ordered TaAs0.5P0.5 [No. 44], under uniaxial strain of +1.5% in the [010] direction
functional: MACE-MPA-0 (machine-learned potential)
volume: 16.6 Å³/atom

TiNbBr6 [Fm-3m], at 1 GPa
functional: LDA
volume: 31.1 Å³/atom

HfSnS2Se2 [No. 156]
functional: rev-vdW-DF2
volume: 24.1 Å³/atom

NbVO5 [Cm]
functional: PET-OMat-S (machine-learned potential)
volume: 13.8 Å³/atom

K2SnCl6 [No. 14], (010)-plane biaxial strain: +0.8%
functional: r²SCAN
volume: 28.5 Å³/atom
experiment: unstrained K2SnCl6 (P4/mnc): volume 27.61 Å³/atom (diffraction)

ordered In0.75Ga0.25P [No. 8], (001)-plane biaxial strain: +1.5%
functional: PET-OMat-S (machine-learned potential)
volume: 25.5 Å³/atom

RhIrO4 [No. 65], pressurized to 16 GPa
functional: PET-OMAD-S (machine-learned potential)
volume: 9.8 Å³/atom

TaNb3N4 [Pmm2], +4.5% biaxial strain in the (001) plane
functional: SCAN
volume: 11.7 Å³/atom